Simulation summary

compound; symmetry; system; functional; remark; result; expt.
CaAgAs; F-43m; -; PET-OMAD-S (machine-learned potential); -; volume 22.5 Å³ per atom; CaAgAs (P-62m): volume = 21.32 Å³/atom (diffraction)
InCu₂; Cmcm; +1% biaxial strain in the (001) plane; CHGNet 0.3.0 (machine-learned potential); -; lowest optical phonon at the zone centre (negative if imaginary) 36.71 cm⁻¹; -
ordered Al₀.₅In₀.₅Ni; P6₃/mmc; -; PBEsol; -; "density of states within about 0.2 eV of the Fermi level 0.441 states/eV per atom; shear modulus (Hill average) 73.41 GPa; Young's modulus (Hill average) 187.8 GPa; elastic constant C11 250.7 GPa; elastic constant C12 102.5 GPa; elastic constant C13 88.04 GPa"; -
Ba₂GeS₄; P2₁/m; -; PET-OMat-S (machine-learned potential); -; lowest optical phonon at the zone centre (negative if imaginary) 32.74 cm⁻¹; -
MgScNO; P4/mmm; at 5 GPa; r2SCAN; -; "lowest optical phonon at the zone centre (negative if imaginary) 264.6 cm⁻¹; mean lattice thermal conductivity at 300 K 32.85 W/(m K); lattice thermal conductivity across the c axis at 300 K 33.28 W/(m K); lattice thermal conductivity along the c axis at 300 K 32.01 W/(m K); mean lattice thermal conductivity at 300 K with a single isotope of each element 33.88 W/(m K)"; -
MgCd2HgTe4; P2/m; -; PBEsol; -; mean distance from the Cd site to its 6 nearest neighbours 2.997 Å; -
ZnNi₂FeN; P4/mmm; -; LDA (VWN); -; magnetic moment 0.30 μB per atom; -
Ag3AuS2; R-3m; -; PBEsol; -; volume 24.6 Å³ per atom; Ag3AuS2 (P4132): volume = 19.13 Å³/atom (diffraction)
Al₆As₅Sb; P-4m2; -; GFN1-xTB (tight binding); -; lowest optical phonon at the zone centre (negative if imaginary) -36.62 cm⁻¹; -
germanium carbide (GeC); P4₂/mnm; -; DD-r2SCANH; -; theoretical band gap 3.23 eV; -
MoW₂Nb; Fm-3m; -; PET-MAD-S 1.6 (machine-learned potential); -; "longitudinal speed of sound in a polycrystal 4.562 km/s; transverse speed of sound in a polycrystal 2.364 km/s; elastic Debye temperature 310.3 K"; -
W₃Se₂Te₄; P-6m2; -; rVV10; -; theoretical band gap 0.40 eV; -
AlCdMnAgO₄; I-4; -; LDA; -; theoretical band gap 0.00 eV; -
Ba2IrZnO6; Fm-3m; -; HSE06; not the ground state; volume 13.2 Å³ per atom; -
Hf3In; Pm-3n; -; LDA; -; density of states within about 0.2 eV of the Fermi level 0.864 states/eV per atom; -
Pt₂Si₂S₅O; Cm; -; rVV10; -; "hole mass (harmonic mean over directions) 1.287 m_e; shear modulus (Hill average) 13.93 GPa; Young's modulus (Hill average) 36.53 GPa; highest zone-centre vibration of the computed cell 545.5 cm⁻¹; Poisson's ratio (Hill average) 0.311"; -
In₂At₃; I4₁/amd; -; r2SCAN; doubtful: the k-mesh, or the interpolation on it, may be too coarse; density of states within about 0.2 eV of the Fermi level 0.173 states/eV per atom; -
CuLiLa₂Si₂; P-6m2; -; MACE-MPA-0 (machine-learned potential); -; bulk modulus 56 GPa; -
AgBSSe; I2₁2₁2₁; -; r2SCAN; -; static dielectric constant 10.2; -
Ga₆As₅Sb; P3m1; -; PBEsol; -; "elastic constant C44 31.74 GPa; Poisson's ratio (Hill average) 0.254; Vickers hardness (empirical estimate) 5.726 GPa; longitudinal speed of sound in a polycrystal 4.631 km/s; transverse speed of sound in a polycrystal 2.661 km/s; elastic Debye temperature 306.6 K"; -
Ru₃Ir; P6₃/mmc; -; RPA@r2SCAN; -; energy of mixing from Ru and Ir in the P63/mmc structure -85.11 meV/atom; -
In₃HfN₄; Pm-3m; +0.8% biaxial strain in the (110) plane; MACE-MPA-0 (machine-learned potential); -; "energy relative to the unstrained cell 1.377 meV/atom; mean in-plane stress, positive in tension 2.117 GPa"; -
Al3PAsSb; Cm; -; PET-OMat-S (machine-learned potential); -; "lowest optical phonon at the zone centre (negative if imaginary) 77.35 cm⁻¹; mean lattice thermal conductivity at 300 K 27.64 W/(m K); mean lattice thermal conductivity at 300 K with a single isotope of each element 27.96 W/(m K)"; -
ordered GaP₀.₂Sb₀.₈; R3m; -; PET-OMAD-S (machine-learned potential); "metallic, and in good metals electrons carry most of the heat; the lattice part leaves out scattering by electrons, so may be too high"; "lowest optical phonon at the zone centre (negative if imaginary) 31.94 cm⁻¹; mean lattice thermal conductivity at 300 K 13.92 W/(m K); lattice thermal conductivity across the c axis at 300 K 15.15 W/(m K); lattice thermal conductivity along the c axis at 300 K 11.46 W/(m K); mean lattice thermal conductivity at 300 K with a single isotope of each element 14.14 W/(m K)"; -